Ti-W-Al-Sn compound TiWAlSn3 in Cc by PET-OMAD-S (machine-learned potential) -> volume per atom 20.1 Å³ per atom
NbWMo in Fmm2, (100) surface, 8.0 Å film by LDA -> near-Fermi-level density of states (DOS, window half-width ≈ 0.2 eV) 1.030 states/eV per atom
InN in F-43m, (110) surface, 14.1 Å film by PBEsol -> CBM depth below vacuum 4.92 eV; vs expt.: InN (P63mc): electron affinity = 5.8 eV
iron diantimonide (FeSb2) in Pnnm, (010) surface plane, 6.4 Å thin film by PBEsol (remark: doubtful) -> ⟨d_NN⟩ 2.463 angstrom, film thickness t from the outermost nuclear positions 5.186 angstrom, closest atom–atom distance 2.435 angstrom
Ta-Nb-Ru-Co compound TaNbRu3Co3 in P4mm by PBEsol -> near-Fermi-level density of states (DOS, window half-width ≈ 0.4 eV) 1.103 states/eV per atom
V2TaNbO8 in C222 by SevenNet-l3i5 (machine-learned potential) -> bulk modulus B 141 GPa
Ca-Au compound Ca3Au in Pnma by r2SCAN -> near-Fermi-level density of states (DOS, window half-width ≈ 0.4 eV) 0.787 states/eV per atom
ordered HgTe0.5Se0.5 in P-4m2 by PBE (remark: doubtful) -> shear modulus (VRH average) 11.70 GPa, Young's modulus (Voigt–Reuss–Hill average) 31.81 GPa, Hill-averaged Poisson ratio 0.360, longitudinal wave velocity of the polycrystalline aggregate 2.672 km/s, polycrystalline transverse sound velocity 1.250 km/s, Debye temperature Θ_D from the average sound velocity 129.7 K
β-Ga2Se3 in Cc, (010) surface, 6.0 Å film by r2SCAN+D3(BJ) -> CBM depth below vacuum 4.11 eV
Li1 Ni1 O1 S1 in R3m, (11-20) surface plane, 4.6 Å thin film by PET-OMat-S (machine-learned potential) -> E_surf 0.86 J m⁻²
iridium tungsten oxide IrWO5 in Amm2 by r2SCAN -> near-Fermi-level density of states (DOS, window half-width ≈ 0.4 eV) 0.249 states/eV per atom
lithium gallium telluride (LiGaTe2) in R3m, (11-20) surface plane, 15.4 Å thin film by r2SCAN (remark: doubtful: it includes the strain energy of another functional's geometry) -> E_surf 0.17 J m⁻²
ScInAlGaO6 in R3 by LAK -> ΔH_f -2.80 eV per atom
Co-Fe compound CoFe, thin film exposing the (110) face, ~10 Å thick, outermost Fe replaced by Ag by PBEsol -> net spin moment 1.62 μ_B/atom
Ag1 B1 P2 S6 in C2, 2D sheet, number of layers: 1 by rVV10 -> ⟨d_NN⟩ 2.059 angstrom, height difference Δz between the highest and lowest atoms 3.645 angstrom, cell parameter a 5.605 angstrom, b 11.90 angstrom
ordered Mg0.25Zn0.75O in P3m1, v_Mg^0, 32-atom cell, chemical potentials of the pure elements by MACE-MPA-0 (machine-learned potential) -> formation energy E_f 6.89 eV
C1 N2 Nb3 in C2/m by LDA -> near-Fermi-level density of states (DOS, window half-width ≈ 0.4 eV) 0.405 states/eV per atom
lanthanum yttrium oxide (LaYO3) in P3m1, (11-20) surface plane, 9.5 Å thin film by HSE06@PBE -> VBM depth below vacuum 5.27 eV
ordered Mg0.5Zn0.5Se in P3m1, (11-20) surface plane, 6.2 Å thin film by PBE0@PBE -> calculated energy gap 4.10 eV
sodium antimonite (NaSbO2) in C2/c by LDA -> harmonic mean of the directional hole effective masses 1.052 mₑ
NaZnAs in P4/nmm, (100) surface, 4.1 Å film by vdW-DF-cx -> CBM depth below vacuum 2.46 eV
NbMo2S6 in Cm, sheet, 2 layers by PBE+D3(BJ) -> work function Φ 6.05 eV
ordered W1.5Mo0.5Ru in Amm2 by revPBE (remark: doubtful: the average over energy may be far from the value at the Fermi level itself, and can even change the other way) -> near-Fermi-level density of states (DOS, window half-width ≈ 0.4 eV) 0.834 states/eV per atom
Cd1 S5 Se1 Zn5 in P3m1 by PBE -> cell parameter a 3.934 angstrom, length of lattice vector c 19.41 angstrom
wurtzite boron nitride, (11-20) surface plane, 7.6 Å thin film by HSE06@PBE -> calculated minimum direct band gap 5.737 eV; vs expt.: BN (hexagonal (h-BN), P63/mmc): smallest direct gap = 6.4 eV (film, 300 K, photocurrent spectroscopy)
4H-zinc sulfide in P63mc, (11-20) surface plane, 3.8 Å thin film by PBE -> VBM depth below vacuum 6.27 eV; vs expt.: ZnS (phase not stated): ionisation energy = 7.5 eV (photothreshold)
Al2 In1 N1 P2 in P3m1, (11-20) surface plane, 7.5 Å thin film by LDA (remark: doubtful: it includes the strain energy of another functional's geometry) -> E_surf 0.48 J m⁻²
wurtzite AlP in P63mc, neutral P-on-Al antisite, 36-atom cell, P-rich by LDA -> formation energy E_f 1.59 eV
cadmium tin molybdenum oxide CdSnMoO6 in P312, (11-20) surface plane, 5.3 Å thin film by PBE -> VBM depth below vacuum 7.47 eV
orthorhombic copper germanium selenide, (010) surface plane, 5.9 Å thin film by PBE -> ⟨d_NN⟩ 2.370 angstrom, film thickness t from the outermost nuclear positions 4.171 angstrom, closest atom–atom distance 2.365 angstrom
ordered Zr0.25Ti0.75N in C2/m, (010) surface plane, 6.1 Å thin film by PBE -> near-Fermi-level density of states (DOS, window half-width ≈ 0.2 eV) 0.479 states/eV per atom
Nb2AsP in Imm2 by PBEsol -> cell parameter a 3.355 angstrom, b 3.403 angstrom, length of lattice vector c 11.45 angstrom, mass density 7.415 g cm⁻³, ⟨d_NN⟩ 2.541 angstrom, closest atom–atom distance 2.515 angstrom